Computed values

* LiGaGe (space group P63mc), -2% biaxial strain in the (0001) plane: rSCAN calculated Eg 0.16 eV
* Rb4Pd3Ni3S8 (space group C2), ε_biax = +2% in the (001) plane: r2SCAN+rVV10 ΔE vs. the undeformed cell 2.645 meV atom⁻¹, average in-plane normal stress (+ tensile, − compressive) 0.908 GPa
* Zr3Si3N8 (space group R-3m), +1% [11-20] uniaxial strain: PBEsol conduction-band effective mass 0.50 mₑ
* Ba2CoO3 (space group C2/c): PBE+U V/N 17.7 Å^3/atom
* ZrCoP (space group F-43m): PBE direction-averaged hole mass mh (harmonic mean) 1.251 mₑ, polycrystalline shear modulus in the Voigt-Reuss-Hill approximation 81.69 GPa, VRH Young's modulus 210.7 GPa, single-crystal elastic constant C11 289.4 GPa, single-crystal elastic constant C12 106.1 GPa
* WV2MoO10, sheet, +0.5% biaxial strain in its plane: rev-vdW-DF2 VBM depth below vacuum 5.78 eV
* La3AlC (space group Pm-3m), -3% biaxial strain in the (001) plane: PBE+D3(BJ) (remark: doubtful: the k-mesh, or the interpolation on it, may be too coarse) DOS within ~0.2 eV of EF 0.677 states/eV per atom
* ordered In0.5Al0.5N (space group P-4m2): mBJ calculated Eg 2.11 eV; vs experiment: In0.5Al0.5N (alloy, wurtzite, P63mc): optical gap 2.56 eV (film, sputtered on sapphire, degenerate n-type 10^20-10^21 cm-3, Burstein-Moss shifted)
* rhombohedral BaTiO3: CHGNet 0.3.0+D3(BJ) (machine-learned potential) V/N 13.1 Å^3/atom; vs experiment: volume 12.85 Å³/atom (diffraction)
* Ga3P2As (space group C2221): PBE total energy with respect to the I-4m2-ordered phase -2.184 meV atom⁻¹
* Ag3Cu2NiSn2 (space group R3m), under an applied pressure of 4 GPa: PBEsol DOS within ~0.2 eV of EF 0.354 states/eV per atom
* Nb2S5 (space group P2/m), under an applied pressure of 4 GPa: SCAN DOS within ~0.2 eV of EF 0.509 states/eV per atom
* Cs2HfS3 (space group P21/m), -2.25% strain along the [001] axis, no transverse cell relaxation: HSE06@PBE calculated direct gap Eg,dir 2.508 eV
* MnCrB7C (space group Pm): r²SCAN (remark: doubtful: it includes the strain energy of another functional's geometry) enthalpy of formation -0.06 eV/atom
* Pb2TiMoO6 (space group I4/m): PBEsol DOS within ~0.2 eV of EF 0.389 states/eV per atom
* Mg3PdAu8 (space group P-4m2): EAM (force field) bulk modulus K 121 GPa